Computed values

compound, symmetry, system, experiment, theory, remark, result
tetragonal HfPtPdCu, I-4m2, +2.4% biaxial strain in the (001) plane, -, DFT-PBEsol, without LO-TO splitting, highest Γ-point phonon frequency 173 cm⁻¹
Ba3SrZn2P2Sb2, Pm, -, -, hybrid DFT (HSE06), -, calculated energy band gap 1.05 eV
monoclinic CsRbH4N2, Pm, -, -, MACE-MPA-0+D3(BJ) (machine-learned potential), -, cell volume per atom 16.6 Å³ per atom
trigonal ScInGa2N4, P3m1, -, -, DD-PBE0, -, calculated energy band gap 2.30 eV
Sn3CdSSe3, R3m, -, -, revPBE0, -, calculated energy band gap 0.94 eV
hexagonal La3CuSnSe7, P63, -, -, hybrid DFT (HSE06), -, calculated energy band gap 2.23 eV
rhombohedral vanadium diselenide, R3m, at 3 GPa, -, r2SCAN+D3(BJ), -, cell volume per atom 19.0 Å³ per atom
rhombohedral LaYS2, R3m, -, -, DFT (r2SCAN), -, room-temperature resistivity 33.8 uOhm cm
tetragonal FePt2Ni, P4/mmm, "-2.25% uniaxial strain along [001], other dimensions held", -, EAM (force field), without LO-TO splitting, highest Γ-point phonon frequency 252 cm⁻¹
tetragonal SrAg2PtGe, I4mm, -, -, DFT (r2SCAN), -, c-axis resistivity–mean free path product 9.903 10⁻¹⁶ Ω m²
cubic CaSnF6, Fm-3m, -, -, DFT (LDA), -, formation energy from the elements -3.35 eV/atom
orthorhombic Ta5W, Cmmm, -, -, DFT-PBEsol, -, DOS within ~0.4 eV of E_F 1.107 states/eV per atom
cubic SrYGa4, F-43m, -, -, DFT (LDA), -, cell volume per atom 19.5 Å³ per atom
tetragonal ZnCd2HgS4, P-42m, -, -, DFT-PBEsol, doubtful, static dielectric constant κ 12.2
tetragonal Ag3Cu, I4/mmm, -, -, DFT (r2SCAN), -, DOS within ~0.2 eV of E_F 0.269 states/eV per atom; average band velocity magnitude at E_F 13.28 10⁵ m/s
LaLu3O4F4, Imm2, -, -, r2SCAN+D3(BJ)-ATM, -, formation energy from the elements -3.82 eV/atom
monoclinic TlMgInI2Br4, C2, -, -, hybrid DFT (HSE06), -, calculated energy band gap 3.20 eV
tetragonal HfTaN, P4/nmm, -, -, HSEsol, -, calculated energy band gap 0.00 eV
tetragonal Nb4Ni4SiGe3, I4mm, +0.75% uniaxial strain along [110], -, DFT-PBEsol, without LO-TO splitting, highest Γ-point phonon frequency 399 cm⁻¹
Ta3NbHf2C6, P3m1, on the lattice of Ta3NbTi2C6, -, DFT (r2SCAN), -, DOS within ~0.4 eV of E_F 0.264 states/eV per atom
monoclinic K3Na3O2S, Cm, -, -, MACE-MPA-0 (machine-learned potential), -, formation energy from the elements -1.11 eV/atom
NaIr3B, P6/mmm, -, -, mBEEF, -, DOS within ~0.2 eV of E_F 0.812 states/eV per atom
TbCuP2, I-4m2, -, -, DFT-PBEsol, -, DOS within ~0.2 eV of E_F 2.067 states/eV per atom; average band velocity magnitude at E_F 0.797 10⁵ m/s; spin polarization near the Fermi level -87.95 %; maximum local spin moment 5.696 Bohr magnetons
chalcopyrite beryllium silicon nitride, I-42d, -, -, DFT (LDA), -, formation energy from the elements -1.57 eV/atom
monoclinic Ti5Al2, C2/m, at 12 GPa, -, DFT-PBEsol, -, DOS within ~0.2 eV of E_F 0.968 states/eV per atom
KTlTeSe4, Cm, "+2.4% biaxial strain in the (001) plane, other dimensions held", -, DFT (r2SCAN), -, strain energy 5.279 meV per atom; mean in-plane stress σ_∥ (positive = tensile) 1.062 GPa
cubic LiZrRhSn, F-43m, -, -, SevenNet-l3i5 (machine-learned potential), -, cell volume per atom 17.0 Å³ per atom
tetragonal InGaAl2Sb4, P-4m2, -, -, DFT-PBEsol, -, cell volume per atom 30.2 Å³ per atom
monoclinic TaWV2C4, P2/m, -, -, PET-OMat-S (machine-learned potential), -, formation energy from the elements -0.34 eV/atom
orthorhombic NbVFe, Imma, -1.2% biaxial strain in the (010) plane, -, DFT (r2SCAN), -, wavenumber of the lowest-lying optical phonon at the Brillouin zone centre (negative if imaginary) 109.1 cm⁻¹
wurtzite-stannite MgCu2SiS4, -, +0.5% biaxial strain in the (001) plane, "unstrained MgCu2SiS4 (Pmn21): band gap = 3.2 eV (powder, UV/Vis/NIR diffuse reflectance)", r2SCAN0, -, calculated minimum direct energy gap 4.052 eV
trigonal ZnIn2GeO6, P-3m1, -, -, BEEF-vdW, without LO-TO splitting, highest Γ-point phonon frequency 633 cm⁻¹